When MnFePt3Ni3 (space group P-4m2) (-3% biaxial strain in the (001) plane) is calculated with r2SCAN, the net magnetic moment is 1.31 μB per atom.

We ran MS2 on rhombohedral GeSi₅C₅Sn (space group R3) (+1% (0001) biaxial strain) and found that its volume is 12.8 Å³ per atom.

We ran optB88-vdW on Hf3Zr2N5 (space group C2/m) (-1.6% uniaxial strain along [001]) and found that its density of states at the Fermi level is 0.297 states/eV per atom.

When ScTi3N4 (space group Pm-3m) (-1% biaxial strain in the (001) plane) is calculated with PET-OMAD-S (machine-learned potential), the volume is 9.5 Å³ per atom.

When trigonal ordered Hg₀.₅Zn₀.₅Se (space group P3m1) is calculated with PBEsol, the volume is 25.6 Å³ per atom.

We ran SCAN on orthorhombic Ga₄NPAs₂ (space group Amm2) (ordered, space group Imm2, 50% unlike pairs) (remark: doubtful) and found that its density of states within about 0.4 eV of the Fermi level is 0.085 states/eV per atom.

We ran rev-vdW-DF2 on trigonal ordered MoS₀.₂₅Se₀.₂₅Te₁.₅ (space group P3m1) and found that its lattice constant a is 3.457 Å, its lattice constant c is 27.44 Å, its density is 7.369 g/cm³, its mean distance to the nearest neighbour is 2.652 Å, its shortest distance from Se to its first shell of neighbours is 2.566 Å and its longest distance from Se to its first shell of neighbours is 2.566 Å.

When rhombohedral YInN₂ (space group R3̄m) is calculated with PBE, the hole mass (harmonic mean over directions) is 0.630 m_e.

We ran HSE06@PBE on Sn2HfGeP4 (space group Cm) and found that its computed band gap is 1.03 eV.

When rhombohedral Mg₃Al₂O₆ (space group R3m) (pressurized to 12 GPa) is calculated with PBEsol, the change in volume is -6.293 %.

We ran PBEsol on monoclinic PdNiGeSi (space group Pm) and found that its density is 7.981 g/cm³, its mean distance to the nearest neighbour is 2.354 Å, its lattice constant a is 5.430 Å, its lattice constant b is 3.423 Å, its lattice constant c is 5.950 Å and its β of the conventional cell is 90.03 °.

We ran MACE-MPA-0 (machine-learned potential) on trigonal HfZrTiSe₆ (space group P3m1) and found that its elastic constant C44 is 20.67 GPa, its Poisson's ratio (Hill average) is 0.299, its longitudinal speed of sound in a polycrystal is 4.491 km/s, its transverse speed of sound in a polycrystal is 2.406 km/s and its elastic Debye temperature is 288.3 K.

We ran PBEsol on cubic RbGaO₂ (space group Fd3̄m) (+2% equibiaxial strain in (001), other strain components zero) and found that its mean distance to the nearest neighbour is 2.246 Å, its shortest distance from Rb to its first shell of neighbours is 3.479 Å and its longest distance from Rb to its first shell of neighbours is 3.669 Å.

We ran SevenNet-0+D3(BJ) (machine-learned potential) on MgSiNSb (space group P3m1) (+1% uniaxial strain along [0001]) (remark: doubtful: it relaxed to a cell whose proportions differ from the given one's by over 8%) and found that its energy relative to the unstrained cell is 0.517 meV/atom and its uniaxial stress, positive in tension is 0.889 GPa.

When hexagonal GaBNAs (space group P6̄m2) (pressurized to 0.5 GPa) is calculated with PBE+D3(BJ), the volume is 16.7 Å³ per atom.

When orthorhombic LiMoPO₅ (space group Pnma) (+1% (100) biaxial strain) is calculated with LDA, the lattice constant a is 7.262 Å, the lattice constant b is 6.571 Å, the lattice constant c is 7.330 Å, the density is 4.061 g/cm³, the mean distance to the nearest neighbour is 1.685 Å and the shortest distance from Mo to its first shell of neighbours is 1.882 Å.

We ran PET-MAD-S 1.6 (machine-learned potential) on rhombohedral InGaO₃ (space group R3c) and found that its lowest optical phonon at the zone centre (negative if imaginary) is 143.3 cm⁻¹.

When orthorhombic Mn₂OSeI₂ (space group Pmm2) is calculated with LDA, the net magnetic moment is 1.35 μB per atom.

When In2Al3P5 (space group Imm2) is calculated with PBE, the hole mass (harmonic mean over directions) is 0.423 m_e.

We ran PET-OMAD-S (machine-learned potential) on rhombohedral ordered HgS₀.₅Se₀.₅ (space group R3m) and found that its shear modulus (Hill average) is 13.99 GPa, its Young's modulus (Hill average) is 38.58 GPa, its elastic constant C11 is 77.60 GPa, its elastic constant C12 is 42.80 GPa, its elastic constant C13 is 38.29 GPa and its elastic constant C33 is 85.40 GPa.

When tetragonal La₃FeAl₂O₉ (space group P4/mmm) is calculated with LDA, the density of states within about 0.4 eV of the Fermi level is 0.185 states/eV per atom and the spin polarisation near the Fermi level is -56.21 %.

When γ-TiAl (space group P4/mmm) is calculated with r2SCAN, the volume is 16.0 Å³ per atom.

When Cu2MgWO6 (space group R3) is calculated with PBEsol, the formation energy is -1.62 eV per atom.

When a sheet of SnPtSe₄ (under an in-plane biaxial strain of -3%) is calculated with PW91, the computed band gap is 0.68 eV.

We ran PBE on monoclinic GaAl₂Sb₃ (space group Cm) (Cm atomic arrangement) and found that its density is 4.486 g/cm³, its mean distance to the nearest neighbour is 2.694 Å, its lattice constant a is 7.625 Å, its lattice constant b is 13.21 Å, its lattice constant c is 7.625 Å and its β of the conventional cell is 109.5 °.

We ran PBE on trigonal ordered Mg₀.₅Zn₀.₅O (space group P3m1) (ordered, space group P3m1, 50% unlike pairs) and found that its lattice constant a is 3.300 Å, its lattice constant c is 15.62 Å, its density is 4.114 g/cm³ and its mean distance to the nearest neighbour is 1.996 Å.

We ran PBE on orthorhombic ordered Sn₀.₅Ge₀.₅O₂ (space group Pmn2₁) (-2.4% (001) biaxial strain) and found that its longest distance from Sn to its first shell of neighbours is 2.109 Å and its strain normal to the (001) plane is 2.927 %.

When fluorite-type BaF₂ (-2% (110) biaxial strain) is calculated with PW91, the volume is 19.9 Å³ per atom. Experimentally, unstrained BaF2 (Fm-3m) has a volume of 19.86 Å³/atom (diffraction).

When Hf2Zr3O10 (space group C2/m) is calculated with PBE (remark: doubtful: it includes the strain energy of another functional's geometry), the formation energy is -3.43 eV per atom.

We ran PBE on orthorhombic HfGeTe₄ (space group Cmc2₁) and found that its hole mass (harmonic mean over directions) is 0.437 m_e.

When orthorhombic CoAg (space group Amm2) is calculated with PBE, the lattice constant a is 4.589 Å, the lattice constant b is 2.709 Å, the lattice constant c is 4.695 Å, the density is 9.489 g/cm³ and the mean distance to the nearest neighbour is 2.709 Å.

We ran PBE on monoclinic RuCo₂Cu (space group Cm) (+3% (100) biaxial strain) (remark: doubtful) and found that its density of states within about 0.2 eV of the Fermi level is 1.244 states/eV per atom and its mean in-plane stress, positive in tension is 10.98 GPa.